compound; space group; system; functional; remark; result; observed
orthorhombic AlGaInP3; Imm2, #44; -; PW91; -; calculated smallest valence-to-conduction band gap at the same k-point 1.335 eV; -
AgCu2In; F-43m; at 6 GPa; PET-OMat-S (machine-learned potential); -; volume 15 Å³ per atom; -
CdZnS2; R3m; -; PBEsol+D3(BJ); -; volume 22 Å³ per atom; -
La2FeAlO6; P4/mmm; at 12 GPa; DFT-PBE; -; net magnetic moment μ 0.2 μB/atom; -
trigonal SnSi7C8; P3m1, #156; biaxially strained by +0.8% in the (0001) plane; DFT-r2SCAN; -; volume 11 Å³ per atom; -
rhombohedral Sn2CuAuNi4; R-3m, #166; -; MACE-MPA-0 (machine-learned potential); -; volume 14 Å³ per atom; -
trigonal Sn2SeTe3; P3m1, #156; -; DFT-PBE; doubtful: it includes the strain energy of another functional's geometry; E_f -0.1 eV per atom; -
orthorhombic Mo3WTe8; Pmm2, #25; +2% strain applied along the [001] axis; rev-vdW-DF2; -; volume 26 Å³ per atom; -
orthorhombic GaInO3; Pnma, #62; -; DFT-PBE; doubtful: it includes the strain energy of another functional's geometry; E_f -1.7 eV per atom; -
orthorhombic Ti2SrBaO6; Amm2, #38; -; DFT-PBE; -; volume 13 Å³ per atom; -
In2GaAs3; I-4m2; +2.4% biaxial strain in the (001) plane; PET-OMat-S (machine-learned potential); -; volume 28 Å³ per atom; -
hexagonal VW3S8; P-6m2, #187; biaxially strained by -1.5% in the (0001) plane; PBE+D3(BJ); -; net magnetic moment μ 0.1 μB/atom; -
CdZn2S3; I-4m2; -2% biaxial strain in the (001) plane; DFT-PBE; -; out-of-plane strain normal to (001) 2.373 %; -
orthorhombic VMoW2S8; Pmm2, #25; biaxially strained by +1.5% in the (010) plane; DFT-PBEsol; -; average DOS within approximately ±0.4 eV of the Fermi level 0.232 states/eV per atom; -
orthorhombic Au3AgS8; Amm2, #38; -; AM05; -; calculated band gap E_g 0.0 eV; -
Pb2ScNbO6; Pmm2; -; DFT-PBEsol; -; "crystal density 7.894 g cm⁻³; mean NN distance 2.036 Å; lattice parameter along the a axis 3.999 Å; b lattice parameter 8.056 Å; lattice parameter c 4.233 Å; ⟨d⟩ from the Pb site to its 6 NNs 2.613 Å"; -
LaScO3; I4/mcm; -; MACE-MPA-0+D3(BJ) (machine-learned potential); -; volume 13 Å³ per atom; LaScO3 (Pnma): volume 13.31 Å³/atom (diffraction)
ThNi2; P6/mmm; -; r2SCAN+rVV10; -; volume 18 Å³ per atom; volume 17.47 Å³/atom (diffraction)
trigonal VPbLiF6; P-31c, #163; -; PBE+U; -; volume 15 Å³ per atom; -
trigonal PbGe; P-3m1, #164; -; DFT-r2SCAN; -; E_f 0.2 eV per atom; -
monoclinic MoHfTi2C4; C2/m, #12; -1.2% strain applied along the [010] axis; rSCAN; -; average DOS within approximately ±0.2 eV of the Fermi level 0.322 states/eV per atom; -
SnGe; R-3m; +2.25% uniaxial strain along [11-20]; PET-MAD-S 1.6 (machine-learned potential); -; "E_strain 3.231 meV atom⁻¹; uniaxial stress (tension positive) 1.615 GPa"; -
Sc2GaAlO6; P-6m2; -; DFT-PBE; -; volume 11 Å³ per atom; -
orthorhombic Cr2CuNaF8; Immm, #71; -; DFT-PBEsol; -; net magnetic moment μ 0.5 μB/atom; -